DFT results

| crystal | symmetry | case | measured | method | cell volume per atom [Å^3/atom] |
|---|---|---|---|---|---|
| monoclinic Fr5Zr2Br2F11 | C2/m | - | - | r2SCAN meta-GGA | 28.5 |
| ZnBe2N2 | Imm2 | - | - | r2SCAN meta-GGA | 11.6 |
| SrU2S4 | I-42d | - | - | DFT (PBE) | 21.8 |
| tetragonal ThBi2 | P4/nmm | - | volume 31.27 Å³/atom (diffraction) | r2SCAN+rVV10 | 31.7 |
| KPt2Se3 | R-3m | - | - | DFT (PBE) | 26.9 |
| rhombohedral SiB4CP4 | R3m | - | - | DFT (PBE) | 11.5 |
| SrPd5Sb3 | Cmcm | - | - | r2SCAN meta-GGA | 21.3 |
| orthorhombic Rb3V2Cl7 | Cmmm | - | - | r2SCAN+rVV10 | 26.8 |
| monoclinic Ru9B7P | Pm | - | - | r2SCAN meta-GGA | 10.8 |
| tetragonal BaRh2Sb2 | I4/mmm | spin-restricted | - | r2SCAN meta-GGA | 25.0 |
| InSiI5 | P1 | - | - | r2SCAN+rVV10 | 42.4 |
| cubic K2MnPdF6 | Fm-3m | - | - | r2SCAN+U | 15.0 |
| TaNb2SiB | Cmcm | - | - | DFT (PBE) | 14.9 |
| triclinic Tl2AgBSe4 | P-1 | - | - | r2SCAN+rVV10 | 25.4 |
| monoclinic USb2O6 | C2/m | - | volume 14.96 Å³/atom (diffraction) | r2SCAN+D4 | 14.9 |
| tetragonal Pd5PtCu2 | P4/nmm | - | - | r2SCAN meta-GGA | 14.2 |
| monoclinic Li2Fe5S8 | P2 | - | - | r2SCAN+rVV10 | 19.7 |
| orthorhombic La6NiAl2 | Immm | - | - | r2SCAN meta-GGA | 30.6 |
| trigonal TbThN2F | P3m1 | - | - | r2SCAN meta-GGA | 15.3 |
| tetragonal Mg(BF4)Br | P4_2/mmc | - | - | r2SCAN meta-GGA | 16.8 |
| tetragonal Tl2SiOF4 | P4/mbm | - | - | r2SCAN meta-GGA | 15.8 |
| tetragonal CsCaSb | P4/nmm | - | - | r2SCAN meta-GGA | 43.6 |
| Li3CoFe5F18 | P321 | - | - | r2SCAN+U | 11.3 |
| tetragonal ZnTiN2 | I4_1/amd | - | - | r2SCAN meta-GGA | 9.8 |